MgZn3Se4 (P-4m2)
functional: QSGW
calculated band gap: 3.56 eV

ordered Rb0.5Li0.5Br (Immm, orthorhombic), 1.5 GPa
functional: TASK
calculated band gap: 7.44 eV

BeO (beryllia) (F-43m, cubic), (110) in-plane biaxial strain of +2%
functional: DD-RSH-CAM
calculated band gap: 10.69 eV
experiment: unstrained BeO (P63mc): band gap 10.6 eV

Ba2GaO3Cl (P4/nmm), on the lattice of Ba2InO3Cl
functional: BEEF-vdW
calculated band gap: 1.18 eV

Ru3Al5 (P-6m2)
functional: r2SCAN
calculated band gap: 0.00 eV

Cs2TiSe3 (Cmcm, orthorhombic), (010) in-plane biaxial strain of +2%
functional: RS-DDH
calculated band gap: 2.50 eV

MgPb2I6 (C2/m, monoclinic), [010] axis strained uniaxially by +1.5%
functional: HSE06+D3(BJ)
calculated band gap: 3.09 eV

In6NP4As (P3m1), at 2 GPa
functional: HSE06
calculated band gap: 0.16 eV

ordered Ge0.8Sn0.1Si0.1 (Cm, monoclinic)
functional: r2SCAN
calculated band gap: 0.23 eV

wurtzite cadmium telluride (P6_3mc, hexagonal)
functional: HSE06
calculated band gap: 1.56 eV
experiment: CdTe (P63mc): band gap 1.47 eV (film, UV-Vis absorption)

InB3N4 (P-4m2, tetragonal)
functional: mBEEF
calculated band gap: 1.90 eV

TaRu5Al4 (P4/mmm, tetragonal)
functional: revTPSS
calculated band gap: 0.00 eV

MgScZr2N (P4/mmm, tetragonal)
functional: r²SCAN+SOC
calculated band gap: 0.00 eV

Hg2GeSiAs4 (I-42m, tetragonal)
functional: BEEF-vdW
calculated band gap: 0.00 eV

MoSnS3Se (C2/m, monoclinic)
functional: r2SCAN
calculated band gap: 0.00 eV

Cs2CaSe2 (Ibam, orthorhombic)
functional: DD-PBE0
calculated band gap: 4.02 eV

SnSe2O6 (P21/c)
functional: HSE06
calculated band gap: 4.96 eV

alpha-quartz silicon dioxide
functional: r2SCAN
calculated band gap: 6.60 eV
experiment: band gap 9.0 eV (quartz, approximate)

chalcopyrite CdSiAs2 (I-42d)
functional: r2SCAN
calculated band gap: 1.08 eV
experiment: band gap 1.6 eV

CaPbS2 (C2/m, monoclinic)
functional: r²SCANh
calculated band gap: 2.61 eV

Ti6HfAl (P-6m2, hexagonal)
functional: r²SCAN+SOC
calculated band gap: 0.00 eV

TiW (Fd-3m, cubic)
functional: HSE06
calculated band gap: 0.00 eV

LuAl (Pm-3m)
functional: GAM
calculated band gap: 0.00 eV

Li4Sr3SnPbN6 (Cm)
functional: optB88-vdW
calculated band gap: 0.95 eV